{"compound": "ZnGaGeN3", "space_group": "C2221", "system": "temperature: 300", "method": "r²SCAN", "lattice thermal conductivity in its best direction at 300 K by the Boltzmann equation in r2SCAN [W/(m K)]": 78.05, "mean lattice thermal conductivity with one isotope of each element at 300 K by the Boltzmann equation in r2SCAN [W/(m K)]": 80.29, "share of the heat-carrying phonons' scattering that is by four-phonon collisions at 300 K by the Boltzmann equation in r2SCAN [%]": 3.1, "free path beyond which half of the heat is carried at 300 K by the Boltzmann equation in r2SCAN [nm]": 367.7, "lattice thermal conductivity along a at 300 K by the Boltzmann equation in r2SCAN [W/(m K)]": 69.07, "lattice thermal conductivity along b at 300 K by the Boltzmann equation in r2SCAN [W/(m K)]": 71.70}
{"compound": "Ag3Au3In", "space_group": "Ama2", "system": "(001) slab, same facet, different termination", "method": "r²SCAN", "surface energy [J/m2]": 0.83}
{"compound": "Th2Si", "space_group": "I4/mcm", "method": "r²SCAN", "net magnetic moment [μB/atom]": 0.00}
{"compound": "Si2ON2", "space_group": "Imm2", "method": "r²SCAN", "volume [Å³/atom]": 12.0, "lab value": "Si2ON2 (Cmc21): volume = 11.70 Å³/atom (diffraction)"}
{"compound": "Sc3BN", "space_group": "P3m1", "method": "r²SCAN", "shear modulus [GPa]": 61, "Young's modulus [GPa]": 152}
{"compound": "KCuCrO4F", "space_group": "Pna2_1", "method": "r²SCAN", "remark": "the magnetic order is undecided", "largest atomic moment [μB]": 0.73, "magnetisation [T]": 0.00, "lead of parallel spins over the best other order [meV per magnetic atom]": 0.0}
{"compound": "NbVZn4Ga2", "space_group": "P4/mmm", "method": "r²SCAN", "volume [Å³/atom]": 14.3}
{"compound": "ZnAlON", "space_group": "Pna21", "method": "r²SCANh", "volume [Å³/atom]": 11.0}
{"compound": "GdAu3O6", "space_group": "R-3", "method": "r²SCAN", "remark": "the magnetic order is undecided", "largest atomic moment [μB]": 6.88, "magnetisation [T]": 0.62, "lead of parallel spins over the best other order [meV per magnetic atom]": 0.0}
{"compound": "Ag2AuTaTe4", "space_group": "P-42m", "system": "temperature: 600, bands: hse06, carriers: holes, doping: 19", "method": "strained cells' levels (r²SCAN, without spin-orbit coupling)", "holes' deformation potential [eV]": 1.1}
{"compound": "Ti3Ta2V4WO20", "space_group": "Cmmm", "method": "r²SCAN+U", "volume [Å³/atom]": 10.8}
{"compound": "CaBiAlTiO6", "space_group": "Pc", "method": "r²SCANh", "remark": "without LO-TO splitting", "highest zone-center phonon frequency [cm-1]": 782}